Calculated properties

Compound & Symmetry & System & Functional & Remark & Result & lab value \\
\hline
Ba2In2O5 & Ima2 & Zn substituting for In (6-fold site), 1 in 8 & r2SCAN & - & a 17.04 Å; lattice constant b 6.031 Å; cell length c 5.865 Å; doped-site bond distance d$_{avg}$, averaged over the 6 nearest neighbours 2.182 Å; change in cell volume per atom -1.710 % & - \\
Al$_{2}$Ti$_{6}$O & P$\bar{3}$m1 & - & r2SCAN & - & a 5.783 Å; cell length c 4.674 Å; density 4.380 g/cm³; average distance from each atom to its closest neighbor 2.260 Å; min. internuclear distance 2.098 Å & - \\
In$_{5}$Rh$_{2}$Ba & Immm & - & r2SCAN & - & a 4.430 Å; lattice constant b 7.779 Å; cell length c 11.23 Å; density 7.874 g/cm³; average distance from each atom to its closest neighbor 2.763 Å; min. internuclear distance 2.570 Å & - \\
Na5BrI4 & I4/mmm & - & HSE06 & - & a 4.534 Å; cell length c 31.94 Å; density 3.553 g/cm³; average distance from each atom to its closest neighbor 3.121 Å; min. internuclear distance 3.004 Å & - \\
Sc$_{3}$Mg$_{5}$ & Cmmm & - & r2SCAN & - & a 7.344 Å; lattice constant b 10.05 Å; cell length c 4.990 Å & - \\
CoBaSi$_{2}$ & Pmmn & $\mathrm{Sr_{Ba}}$ center, 1 in 8 & r2SCAN & - & a 3.881 Å; lattice constant b 6.435 Å; cell length c 6.414 Å; doped-site bond distance d$_{avg}$, averaged over the 20 nearest neighbours 3.647 Å; change in cell volume per atom -0.936 % & - \\
AgCu4F8 & C2/m & - & r2SCAN & - & a 11.13 Å; lattice constant b 5.920 Å; cell length c 7.413 Å & - \\
BiAu$_{2}$Pd$_{2}$ & - & film with its surfaces parallel to the (100) planes, about 14 Å thick (on the ordered crystal's own axes) & PBEsol & - & a 3.503 Å; lattice constant b 7.231 Å; average distance from each atom to its closest neighbor 2.724 Å; distance between the outermost atomic planes 12.86 Å & - \\
InPdPt & C2/m & - & r2SCAN & - & a 8.757 Å; lattice constant b 4.129 Å; cell length c 5.670 Å & - \\
antifluorite Mg2Ge & Fm-3m & Al substituting for Mg, 1 in 32 & r2SCAN & - & a 6.352 Å; doped-site bond distance d$_{avg}$, averaged over the 4 nearest neighbours 2.662 Å; change in cell volume per atom -0.690 % & - \\
Zn$_{4}$Hg$_{2}$STe$_{5}$ & P1 & $\mathrm{In_{Zn}}$ center (site 4 of 4), 1 in 12 & r2SCAN & - & a 4.389 Å; lattice constant b 8.745 Å; cell length c 9.823 Å; average distance from the impurity site to its closest neighbour 2.515 Å; change in cell volume per atom 2.321 % & - \\
thortveitite (scandium pyrosilicate) & - & - & r2SCAN & - & a 6.524 Å; lattice constant b 8.520 Å; cell length c 4.694 Å & a = 6.505, b = 8.501, c = 4.68 Å (295 K, powder X-ray diffraction, on the paper's own axes) \\
Cd2Hg2S3Se & Pm & I substituting for Se, 1 in 4 & r2SCAN & - & a 6.024 Å; lattice constant b 4.252 Å; cell length c 8.505 Å; doped-site bond distance d$_{avg}$, averaged over the 4 nearest neighbours 3.071 Å; change in cell volume per atom 2.672 % & - \\
Fe$_{6}$SiGe$_{2}$ & P$\bar{6}$2m & - & PBEsol & - & a 6.443 Å; cell length c 2.939 Å; density 7.991 g/cm³; average distance from each atom to its closest neighbor 2.358 Å; Ge–neighbour distance averaged over the 9 closest atoms 2.454 Å & - \\
MnFe2Si & Fm-3m & W substituting for Fe, 1 in 16 & PBEsol & - & a 5.557 Å; doped-site bond distance d$_{avg}$, averaged over the 8 nearest neighbours 2.469 Å; change in cell volume per atom 2.027 % & - \\
LiFeC2O6 & R-3 & F substituting for O, 1 in 24 & r2SCAN & not the ground state & a 4.644 Å; cell length c 15.02 Å; average distance from the impurity site to its closest neighbour 1.419 Å; change in cell volume per atom 1.240 % & - \\